DFT results

Calculations on rhombohedral BiPd4Te7 (R3) with r2SCAN yield a ρ_calc of 8.53 g/cc, an energy relative to competing phases of 33 meV atom⁻¹, a cohesive energy E_c of 3.18 eV per atom and an electronic DOS g(E_F) of 0.56 per eV per atom.

Calculations on Li5Ag3Ti4O12 (C2/m) with HSE06, of the electrons alone, at long wavelengths yield a double refraction of 0.213 and a refractive index of 2.229.

Calculations on cubic HgLiPt (F-43m) with r2SCAN+rVV10 yield a ρ_calc of 11.26 g/cc, a cohesive energy E_c of 2.97 eV per atom and an electronic DOS g(E_F) of 0.216 per eV per atom.

Calculations on alpha-SSn (Pnma) with r2SCAN+D4 yield a volume per atom of 26.2 Å³/atom. In experiments on SSn (Pnma), the volume is 24.54 Å³/atom (diffraction).

Calculations on rhombohedral I8Rb6Sn (R-3) with HSE06 yield a calculated energy gap of 3.81 eV.

Calculations on rhombohedral As2SeTe2 (R-3m) with rev-vdW-DF2 yield a magnetization M of 0.00 μB/atom.

Calculations on tetragonal NO5Zr4 (P-42m) with r2SCAN yield a calculated energy gap of 0.00 eV.

Calculations on Ca3Ni2Ga3 (Cmcm) with r2SCAN yield a volume per atom of 20.6 Å³/atom.

Calculations on monoclinic Li4MgN20Zr15 (Pm) with r2SCAN, from the optical spectrum yield a plasma frequency of the Drude term of 3.32 eV.

Calculations on cubic Ga12La4Pt (Im-3m) with r2SCAN yield a calculated energy gap of 0.00 eV.

Calculations on rhombohedral AgBi2Se5SnTl (R3m) with r2SCAN+rVV10 yield a magnetization M of 0.00 μB/atom.

With r2SCAN+rVV10, we obtain for monoclinic C19Os5Sc15 (Cm) a ρ_calc of 6.74 g/cc, an energy relative to competing phases of 34 meV atom⁻¹, a cohesive energy E_c of 7.02 eV per atom and an electronic DOS g(E_F) of 0.31 per eV per atom.

With HSE06, we obtain for orthorhombic B2OS2 (Cmc2_1) a magnetization M of 0.00 μB/atom.

Calculations on rhombohedral CaSn4Te5 (R-3m) with r2SCAN+rVV10 yield a shear modulus G of 29 GPa and an E of 72 GPa.

Calculations on trigonal Al4Ga2O9 (P-3c1) (temperature: 300) with HSE06 yield a phonon thermal conductivity along c at 300 K from Boltzmann transport calculations with the HSE06 hybrid functional of 17.13 W m-1 K-1.

Calculations on rhombohedral BO3Pb (R-3c) with r2SCAN (remark: the magnetic order is undecided) yield a maximum local moment m_max of 0.04 Bohr magnetons, a saturation magnetic polarisation J_s of 0.03 T, an absolute DOS spin polarization at E_F of 18 % and a FM stabilisation energy against the most favourable competing order of 0.0 meV per magnetic atom.

With r2SCAN, we obtain for a (110) slab of triclinic Ga3N16P3Si6 (P1) (remark: may be polar) a surface energy of 2.16 J m-2.

With r2SCAN+rVV10, we obtain for Cs3TlSiTe4 (P-43n) a volume per atom of 44.5 Å³/atom.

With r2SCAN, we obtain for the (100) surface of Co2MnAl (Fm-3m) a surface energy of 2.27 J m-2.

With Boltzmann equation in PET-MAD, on a structure that the potential relaxed and DFT didn't, we obtain for tetragonal CuLi2S4Ta (P-42m) (temperature: 300) a coherence (tunnelling) conductivity normalised to total κ_L at 300 K (BTE, MLIP force constants) of 2.15 %, a 4ph share of the total scattering rate of heat-carrying phonons at 300 K (phonon BTE with an ML potential) of 16.8 %, a Λ_50 at 300 K (phonon BTE, MLIP) of 45.3 nm, a κ_lat (a axis, 300 K, MLIP-BTE) of 2.46 W m-1 K-1, a lattice thermal conductivity along the b axis at 300 K from the Boltzmann transport equation with a machine-learning potential of 2.46 W m-1 K-1 and a lattice thermal conductivity along [001] at 300 K obtained by solving the BTE with MLIP force constants of 8.81 W m-1 K-1.

Calculations on tetragonal GeS2Se12Si6 (I-4) with r2SCAN yield a shear modulus G of 3 GPa and an E of 7 GPa.

Calculations on rhombohedral MgTe2Tl2 (R-3m) with rev-vdW-DF2 yield a magnetization M of 0.00 μB/atom.

With r2SCAN with the coupling to phonons, we obtain for Na2LiMgB6C6 (R3) an electronic specific heat coefficient γ calculated with r2SCAN of 12.75 mJ/(mol K²).

Calculations on tetragonal Ba2NaO12SrTa2Ti2 (P-4m2) with r2SCAN yield a volume per atom of 12.7 Å³/atom.